{"compound": "Gd6Hf3W4Fe", "space_group": "P6_3/mmc", "method": "PBE+U", "volume [Å^3/atom]": 22.7}
{"compound": "2H-AgCoO2", "method": "GGA-PBEsol", "volume [Å^3/atom]": 10.7}
{"compound": "Ge5Si11", "space_group": "Pm", "system": "(001) in-plane biaxial strain of +1%", "method": "r2SCAN meta-GGA", "volume [Å^3/atom]": 21.2}
{"compound": "SbAl3P3As", "space_group": "Pmm2", "method": "GFN1-xTB (tight binding)", "volume [Å^3/atom]": 22.6}
{"compound": "TaNb3VN5", "space_group": "R3m", "system": "at 8 GPa", "method": "GGA-PBEsol", "volume [Å^3/atom]": 9.9}
{"compound": "HfSiC2", "space_group": "P63mc", "system": "-0.75% biaxial strain in the (0001) plane", "method": "PET-OMAD-S (machine-learned potential)", "volume [Å^3/atom]": 12.9}
{"compound": "Fe3Co5", "space_group": "Pmm2", "system": "ε_[001] = +0.75%, uniaxial", "method": "MACE-MPA-0 (machine-learned potential)", "volume [Å^3/atom]": 11.5}
{"compound": "Cs2FeAsI", "space_group": "Ima2", "method": "DFT-LDA", "volume [Å^3/atom]": 34.4}
{"compound": "Ga2AlSb3", "space_group": "I-4m2", "method": "PET-OMat-S+D3(BJ) (machine-learned potential)", "volume [Å^3/atom]": 28.9}
{"compound": "NaZnF3", "space_group": "Cmcm", "system": "at 16 GPa", "method": "GGA-PBE", "volume [Å^3/atom]": 10.2, "lab value": "NaZnF3 (Pnma) at ambient pressure: volume 11.72 Å³/atom (293 K, diffraction)"}
{"compound": "SrSnGe2", "space_group": "P4/mmm", "system": "at 0.5 GPa", "method": "GGA-PBE", "volume [Å^3/atom]": 24.5}
{"compound": "W3MoS6Se2", "space_group": "Imm2", "system": "(010) in-plane biaxial strain of +1%", "method": "GFN1-xTB (tight binding)", "volume [Å^3/atom]": 17.9}
{"compound": "PtS2", "space_group": "P-3m1", "method": "GFN1-xTB (tight binding)", "volume [Å^3/atom]": 16.1, "lab value": "volume 18.26 Å³/atom (diffraction)"}
{"compound": "InGa2As3", "space_group": "P3m1", "method": "PW91", "volume [Å^3/atom]": 26.0}
{"compound": "MgZnGe2O6", "space_group": "R3", "system": "-2.4% uniaxial strain along [11-20]", "method": "GGA-PBEsol", "volume [Å^3/atom]": 9.8}
{"compound": "BaCaTiO4", "space_group": "I4mm", "method": "MACE-MPA-0 (machine-learned potential)", "volume [Å^3/atom]": 14.4}
{"compound": "InSn", "space_group": "P6_3/mmc", "method": "rev-vdW-DF2", "volume [Å^3/atom]": 30.7}
{"compound": "KLaH2", "space_group": "P-3m1", "method": "GGA-PBEsol", "volume [Å^3/atom]": 19.4}
{"compound": "Mg5In", "space_group": "P-62m", "method": "GGA-PBE", "volume [Å^3/atom]": 23.0}
{"compound": "rocksalt ScN", "space_group": "Fm-3m", "system": "at 20 GPa", "method": "r2SCAN meta-GGA", "volume [Å^3/atom]": 10.6, "lab value": "ScN (Fm-3m) at ambient pressure: volume 10.94 Å³/atom (diffraction)"}
{"compound": "TiSiC2", "space_group": "R3m", "system": "+1.5% biaxial strain in the (0001) plane", "method": "PET-OMat-S+D3(BJ) (machine-learned potential)", "volume [Å^3/atom]": 11.9}
{"compound": "RuCo", "space_group": "Pm", "system": "(001) in-plane biaxial strain of +0.75%", "method": "GGA-PBEsol", "volume [Å^3/atom]": 12.0}
{"compound": "NbTaC2", "space_group": "P4/mmm", "method": "GGA-PBEsol", "volume [Å^3/atom]": 11.0}
{"compound": "MgMnB3O7", "space_group": "Cmme", "method": "PBE+U", "volume [Å^3/atom]": 8.8}
{"compound": "Pb8S3Se5", "space_group": "P2/m", "method": "GGA-PBEsol", "volume [Å^3/atom]": 27.4}
{"compound": "W2S3Se", "space_group": "Pmm2", "system": "ε_[001] = +1%, uniaxial", "method": "GFN1-xTB (tight binding)", "volume [Å^3/atom]": 17.6}
{"compound": "wurtzite InN", "method": "optB88-vdW", "volume [Å^3/atom]": 16.3, "lab value": "volume 15.39 Å³/atom (diffraction)"}
{"compound": "TiO2", "space_group": "P3221", "method": "r2SCAN meta-GGA", "volume [Å^3/atom]": 19.7, "lab value": "TiO2 (P42/mnm): volume 10.38 Å³/atom (diffraction)"}
{"compound": "NaTl-type LiIn", "method": "GGA-PBE", "volume [Å^3/atom]": 20.3, "lab value": "volume 19.53 Å³/atom (diffraction)"}
{"compound": "stishovite (SiO2)", "method": "BKS (force field)", "volume [Å^3/atom]": 7.6, "lab value": "volume 7.75 Å³/atom (diffraction)"}
{"compound": "AlBCTe", "space_group": "P3m1", "method": "rev-vdW-DF2", "volume [Å^3/atom]": 15.5}
{"compound": "Ca2Ta2O7", "space_group": "Fd-3m", "system": "+0.75% biaxial strain in the (111) plane", "method": "CHGNet 0.3.0 (machine-learned potential)", "volume [Å^3/atom]": 13.5, "lab value": "unstrained Ca2Ta2O7 (Fd-3m): volume 12.67 Å³/atom (diffraction)"}